{"compound": "Si: the Si(001) surface with 1 Cl and 2 F added, and 1 Si removed, structure 6180ec", "method": "PBEsol", "energy from the start [eV]": -0.77}
{"compound": "CdSnO3", "space_group": "Pnma", "method": "G₀W₀@r²SCAN", "computed band gap by G0W0 [eV]": 2.90, "measured": "optical gap = 3.0 eV (at an unstated temperature)"}